Calculated properties

When Rb2SrTa2O7 (rubidium strontium tantalum oxide) in No. 139 is calculated with HSE, the computed band-gap energy is 3.61 eV.
We ran HSEsol on Ba4SbI5 in C2/m and found that its computed band-gap energy is 1.91 eV.
When Ag3S6Sb2Sc in No. 146 is calculated with HSE, the computed band-gap energy is 1.86 eV.
We ran r2SCANh on BiLaO48Sr23Te7 in No. 2 and found that its computed band-gap energy is 4.35 eV.
When InGaN2 (indium gallium nitride) in No. 115 is calculated with HSE, the computed band-gap energy is 0.80 eV. Experiment gives In0.5Ga0.5N (alloy, wurtzite, P63mc) a band gap of 1.75 eV (film, 295 K, optical absorption).
When Ni7PtGa16S32 in Cm is calculated with HSE, the computed band-gap energy is 1.08 eV.
We ran an optimally tuned hybrid with spin-orbit coupling on 15R-ZnS in R3m and found that its computed band-gap energy is 4.17 eV. Experimentally, ZnS (phase not stated) has a band gap of 3.6 eV (300 K).
When KAcS2 in R-3m (start: r²SCAN) is calculated with GW (G0W0 from r2SCAN), the computed band-gap energy is 4.53 eV.
We ran HSE on Fe2O12S3 in No. 148 and found that its computed band-gap energy is 3.79 eV.
We ran HSE on Li2WO4 (lithium tungsten oxide) in No. 227 and found that its computed band-gap energy is 6.39 eV. When Li2WO4 (R-3) is measured, the optical gap is 3.5 eV (indirect-transition Tauc fit, Kubelka-Munk Tauc plot).
When TlSr5Zn12O18 in Pm is calculated with HSE, the computed band-gap energy is 2.34 eV.
We ran r2SCAN+D4 on GaAl2Se3 (gallium aluminum selenide) in No. 165 and found that its computed band-gap energy is 1.68 eV.
When AgTaO3 (silver tantalum oxide) in No. 34 is calculated with HSE, the computed band-gap energy is 2.78 eV.
When La7Mo8O24 (lanthanum molybdenum oxide) in No. 1 is calculated with r2SCAN+U, the computed band-gap energy is 1.29 eV.
When CaCu5O23RuV6 in No. 4 is calculated with r2SCAN+U+rVV10, the computed band-gap energy is 1.15 eV.
We ran r2SCANh on Ca2Sn2OsO4(SO4)5 in P1 and found that its computed band-gap energy is 2.02 eV.